Calculated properties

According to PET-OMat-S (machine-learned potential), AlYLa2O6 in P4/mmm (remark: without LO-TO splitting) has a top optical phonon of 820 cm⁻¹.
According to GFN1-xTB (tight binding), a sheet of Nb3WS4Se4 (+2% uniaxial strain in its plane, at right angles to a shortest lattice vector) has a density of states within about 0.2 eV of the Fermi level of 0.861 states/eV per atom, an energy relative to the unstrained cell of 2.184 meV/atom and a uniaxial stress, positive in tension of 1.021 N/m.
According to LDA, ordered Ba0.5Sr0.5Hf0.5Zr0.5O3 in Pmmm (remark: doubtful: it includes the strain energy of another functional's geometry) has an energy of formation of -3.68 eV per atom.
At the GGA-PBE level, SnHgNi2 in P6mm shows a volume of 18.1 Å³ per atom.
At the HSE level, a 2D sheet of tin monosulfide (+1.6% uniaxial strain along the shortest lattice vector) (remark: doubtful: the k-points may have missed a band edge, or a crossing of bands) shows a calculated band gap of 1.85 eV.
In experiments on unstrained SiC (P3m1), the volume is 10.35 Å³/atom (diffraction). According to EDIP (force field), 21R-SiC in R3m (+0.75% uniaxial strain along [0001]) has a volume of 10.4 Å³ per atom.
At the LDA level, Ti2CaGeO6 in Fm-3m (at a pressure of 9 GPa) (remark: doubtful) shows a hole mass (harmonic mean over directions) of 1.224 m_e.
At the GFN1-xTB (tight binding) level, ordered Sn0.5Si2.5N4 in R-3m shows a bulk modulus of 230 GPa.
According to GW (G0W0 from PBEsol), Ge3Si5 in Cmm2 (+0.8% uniaxial strain along [010]) has a calculated band gap of 0.76 eV.
At the GGA-PBE level, Mg14SiAs in Amm2 shows a volume of 21.8 Å³ per atom.
At the optB88-vdW level, WNbSe4 in P-6m2 shows an energy of formation of -0.70 eV per atom.
According to rSCAN, ordered NaTa0.5Nb0.5O3 in R3 has a calculated band gap of 3.14 eV.